Calculated properties

1. monoclinic ordered Ta0.4Nb0.6N (Cm, monoclinic): PBE min. Nb–1NN distance 2.232 angstrom, maximum first-shell Nb–neighbour separation r_max 2.245 angstrom
2. hexagonal Ba4OBr6 (P6_3mc, hexagonal), -0.75% uniaxial strain along [0001]: PBE lattice parameter along the a axis 10.53 angstrom, cell length c 8.016 angstrom, calculated density 4.505 g/cc, mean nearest-neighbour distance 2.991 angstrom, min. O–1NN distance 2.560 angstrom, maximum first-shell O–neighbour separation r_max 2.572 angstrom [expt.: unstrained Ba4OBr6 (P63mc): a = 10.301 Å (single crystal, 173 K, single-crystal X-ray diffraction)]
3. orthorhombic BaSrFe4Se6 (Amm2, orthorhombic), spins alternating (100) planes: PBE DOS near EF (about ±0.4 eV) 0.625 states/eV per atom, max. atomic spin moment ms 2.447 Bohr magnetons, ΔE relative to the FM-initialized calculation -142.6 meV per Fe atom
4. hexagonal SrSi2 (P6/mmm, hexagonal): r2SCAN lowest zone-center optical phonon frequency (negative if imaginary) -65.63 1/cm
5. monoclinic Pt2Ni2Ga3Al3 (Pm, monoclinic), -1.5% biaxial strain in the (001) plane: PBE volume per atom 15.1 A^3/atom
6. BiSb5Se3Te6, sheet, +1.5% uniaxial strain along a shortest lattice vector: PBE calculated band gap Eg 0.58 eV
7. monoclinic AlB4N4P (Cm, monoclinic), at 7.5 GPa: rev-vdW-DF2 volume per atom 9.1 A^3/atom
8. trigonal YLuO3 (P3m1, trigonal), -3% biaxial strain in the (0001) plane: r2SCAN out-of-plane strain ε⊥ for the (0001) orientation 3.379 %
9. orthorhombic TaNb3As2P2 (Pmm2, orthorhombic): r2SCAN lattice parameter along the a axis 3.390 angstrom, cell length b 3.391 angstrom, cell length c 11.63 angstrom, calculated density 8.340 g/cc, mean nearest-neighbour distance 2.566 angstrom
10. cubic Lu2Pb2O7 (Fd-3m, cubic): MACE-MPA-0 (machine-learned potential) volume per atom 13.5 A^3/atom
11. trigonal Ba2TiSbS6 (P-3m1, trigonal): PET-OMAD-S (machine-learned potential) (remark: without LO-TO splitting) highest Γ-point phonon frequency 339 1/cm
12. hexagonal TaVN2 (P-6, hexagonal): rev-vdW-DF2 volume per atom 10.3 A^3/atom
13. Pb3ZrTi2O9 (Pm), -1% uniaxial strain along [010]: MACE-MPA-0+D3(BJ) (machine-learned potential) elastic strain energy 0.542 meV per atom, axial stress under uniaxial loading (tensile positive) -1.241 GPa
14. tetragonal MgGeO3 (I4/mcm, tetragonal): LDA (remark: doubtful) directional harmonic mean hole mass ⟨1/mh*⟩⁻¹ 2.136 m_0
15. trigonal FePtNi (P3m1, trigonal), +0.8% biaxial strain in the (11-20) plane: EAM (force field) volume per atom 12.2 A^3/atom
16. tetragonal CoAgAl2 (P4/mmm, tetragonal), -3.6% biaxial strain in the (001) plane, other dimensions held: PBEsol mean nearest-neighbour distance 2.486 angstrom, min. Ag–1NN distance 2.748 angstrom, maximum first-shell Ag–neighbour separation r_max 2.752 angstrom
17. CuTaS3 (Amm2): LDA E_form -0.72 eV per atom
18. rhombohedral Li4CaCdGe2 (R-3m, rhombohedral): r2SCAN+rVV10 DOS near EF (about ±0.2 eV) 0.208 states/eV per atom
19. FeSe (P63mc): r2SCAN+rVV10 total magnetic moment per atom 1.32 μB per atom
20. orthorhombic HfPtSi2 (Pmn2_1, orthorhombic): r2SCAN DOS near EF (about ±0.2 eV) 0.264 states/eV per atom
21. HfZrGe2O8 (P2): TPSS average electron effective mass 0.46 m_0
22. orthorhombic TlGaPAs (Pmm2, orthorhombic), on the lattice of TlInPAs: PET-OMat-S (machine-learned potential) modulus of rigidity (Hill average) 25.17 GPa, VRH Young's modulus 58.64 GPa, ν_VRH 0.165, polycrystalline P-wave velocity 3.406 km s⁻¹, transverse wave speed cT in a polycrystalline solid 2.158 km s⁻¹, Debye temperature from elastic constants 229.5 K
23. cubic Cs3Sb (Fm-3m), -1.2% uniaxial strain along [110]: PBEsol (remark: doubtful) mean clamped-ion dielectric constant 8.159, static refractive index n(0) averaged over directions 2.856 [expt.: unstrained Cs3Sb (phase not stated): refractive index = 3.81 (at 650 nm)]
24. anti-CdI2-type Ti2O, -4.5% biaxial strain in the (0001) plane: PBE (remark: without LO-TO splitting) highest Γ-point phonon frequency 508 1/cm
25. hexagonal CaZrAg2Pb2 (P-62m, hexagonal): PBE (remark: without LO-TO splitting) highest Γ-point phonon frequency 203 1/cm
26. trigonal MgCuSe2 (P3m1, trigonal), +3% shear strain between [11-20] and [0001]: PW91 DOS at EF 0.606 states/eV per atom, mean magnitude of the group velocity on the Fermi surface 3.216 10⁵ m/s
27. monoclinic ordered Ga0.625Al0.375N (Cm, monoclinic), +1.5% uniaxial strain along [001]: PBEsol lattice parameter along the a axis 11.62 angstrom, cell length b 3.142 angstrom, cell length c 11.08 angstrom, calculated density 5.060 g/cc, mean nearest-neighbour distance 1.918 angstrom, min. N–1NN distance 1.901 angstrom
28. tetragonal KLaSn2O6 (P4/mmm, tetragonal): PBE E_form -2.14 eV per atom
29. ordered InSe0.5S0.5, atomically thin sheet: HSEsol calculated band gap Eg 2.60 eV
30. monoclinic CoRuNi2Ge4 (Pm, monoclinic), +1.2% uniaxial strain along [010]: PBEsol lattice parameter along the a axis 5.525 angstrom, cell length b 3.212 angstrom, cell length c 6.057 angstrom, calculated density 8.773 g/cc, mean nearest-neighbour distance 2.357 angstrom, min. Co–1NN distance 2.362 angstrom
31. trigonal Ta3W3C2N (P3, trigonal): LDA calculated band gap Eg 0.00 eV
32. trigonal HfSnO4 (P-3m1, trigonal), -2% biaxial strain in the (0001) plane: PBE calculated lowest direct bandgap 2.701 eV